Calculated properties

Q: What does PBEsol+D3(BJ) give for a two-dimensional structure of bismuth sulfide (Bi₂S₃) (2L, parallel orientation, S eclipsing S)?
A: The bilayer binding energy is 0.384 J m⁻².

Q: What does PBEsol give for tetragonal hafnium titanate (HfTiO₄) [I4̄m2, No. 119] (superlattice with 1/1 periodicity)?
A: The density is 6.367 g/cm^3, the mean nearest-neighbour (NN) spacing is 1.977 angstrom, the length of lattice vector a is 3.880 angstrom, the lattice parameter c is 10.06 angstrom, the mean interatomic distance between titanium and its 6 nearest neighbouring atoms is 1.972 angstrom and the mean interatomic distance between hafnium and its 6 nearest neighbouring atoms is 2.059 angstrom.
Experiment gives HfTiO4 (Pbcn) a density of 7.21 g/cm³.

Task: estimate the PBEsol result for Pd2Ni2SeSTe2 [P3m1] (2 + 2 superlattice).
Answer: V/N 18 Å³ per atom

Q: What does RPBE give for rutile tin dioxide [P4₂/mnm, No. 136]?
A: The V/N is 13 Å³ per atom.
When it is measured, the volume is 11.92 Å³/atom (diffraction).

Task: estimate the r2SCAN+D3(BJ) result for a sheet of In2GaSe4.
Answer: density of states N(E) averaged over approximately EF ± 0.2 eV 0.431 states/eV per atom

Q: What does PBEsol give for orthorhombic ZnCdSeTe [Pmm2, No. 25]?
A: The direction-averaged hole mass mh (harmonic mean) is 0.145 m_e.

Task: estimate the PET-OMAD-S (machine-learned potential) result for Ga2SbAs [Pmn21] (4 + 4 superlattice).
Answer: V/N 25 Å³ per atom

Task: estimate the PBE result for alpha-cobalt [P6₃/mmc, No. 194].
Answer: density of states N(E) averaged over approximately EF ± 0.4 eV 0.888 states/eV per atom, spin polarization near the Fermi level -60.73 % and largest on-site spin moment 1.628 μB
Experiment gives Co (P63/mmc) an ordered moment of 1.71 μB (powder, for Co).